First-principles data

- ordered AlAs0.5Sb0.5 in Pmn21, No. 31, using the Ga2AsSb cell parameters: HISS+SOC calculated energy band gap 1.60 eV
- Hf2ZrS2Se4 in P3m1: GW (G0W0@PBEsol) calculated energy band gap 1.21 eV
- ordered TlCd0.5Zn0.5F3 in P4/mmm, No. 123, biaxial ε∥ = +1.2%, (001) plane: DD-RSH-CAM+SOC calculated energy band gap 6.42 eV
- PdAuIn in Imma: DFT-HSE06 calculated energy band gap 0.00 eV
- TiCuGeSi in P4/nmm, No. 129: DFT-HSE06 calculated energy band gap 0.00 eV
- GeSe in R-3m, No. 166: MVS (remark: doubtful: the gap is so narrow that the bands may be crossed or inverted) calculated energy band gap 0.12 eV; vs observed: GeSe (Pnma): band gap = 1.2 eV (optical)
- HgSbS3 in Cmc21, No. 36: HSE06+D3(BJ) calculated energy band gap 0.00 eV
- ordered Ga0.25Al0.75P0.75As0.25 in Pmm2, No. 25: HSEsol calculated energy band gap 1.99 eV
- KNa2CaH5 in Immm, No. 71: PBE0-1/3 calculated energy band gap 5.19 eV
- HfCo3B in Pm-3m, No. 221: DFT-HSE06 calculated energy band gap 0.00 eV
- In3Al2N2As3 in R3m, No. 160: HSE12s calculated energy band gap 0.00 eV
- Ca2LaSi6 in P6/mmm: DFT-HSE06 calculated energy band gap 0.00 eV
- ordered SrZr0.5Ti0.5O3 in C2/m, No. 12, biaxial ε∥ = +1.6%, (001) plane: PBE0 calculated energy band gap 4.82 eV
- GaAsSiTe in P3m1, No. 156, using the GaAsSiSe cell parameters: HSE06+D3(BJ) calculated energy band gap 0.00 eV
- LaAgSi in I41md, No. 109, biaxial ε∥ = -1.2%, (001) plane: DFT-HSE06 calculated energy band gap 0.00 eV
- ordered W0.5Mo0.5Te1.5Se0.5 in Cm, No. 8: OFR2 calculated energy band gap 0.56 eV
- Ge3N4 in I-43d, No. 220: DFT-HSE06 calculated energy band gap 3.47 eV
- CdZnS2 in P63mc: DFT-PBEsol calculated energy band gap 1.30 eV
- TiPdNiAl in F-43m: PBEsol+DMFT calculated energy band gap 0.00 eV
- Ba5In in P4/mmm, No. 123, biaxial ε∥ = -2.4%, (100) plane: AM05 calculated energy band gap 0.00 eV
- In4NPAs2 in Amm2: DFT-HSE06 calculated energy band gap 0.00 eV
- Al2BPAs2 in P3m1, No. 156: DFT-r2SCAN calculated energy band gap 0.64 eV
- ZrTaSnS6 in P3m1, No. 156, under 2 GPa: HSE06+D3(BJ) calculated energy band gap 0.00 eV
- ordered HgS0.25Se0.5Te0.25 in P2/m, No. 10: DFT-HSE06 calculated energy band gap 0.00 eV
- RbKNa2SeS in Imm2: rev-vdW-DF2 calculated energy band gap 2.12 eV
- SrMg2P2 in I4/mmm: SCAN calculated energy band gap 1.01 eV
- MgZn2SSe2 in Cm, No. 8: DFT-HSE06 calculated energy band gap 2.95 eV
- Mg5ZnS2Te4 in P3m1, No. 156, biaxial ε∥ = +1.2%, (0001) plane: DFT-HSE06 calculated energy band gap 2.54 eV
- In2GaN2As in P3m1, No. 156, under +4.5% shear between [1-100] and [11-20]: DFT (LDA) calculated energy band gap 0.00 eV
- ordered AlW0.5Mo0.5 in Fm-3m, No. 225: optB86b-vdW calculated energy band gap 0.00 eV
- CaGa2O4 in Fd-3m, No. 227: PBE0 calculated energy band gap 5.20 eV
- CaMgAgAlS4 in I-4, No. 82: evGW0@r2SCAN calculated energy band gap 3.85 eV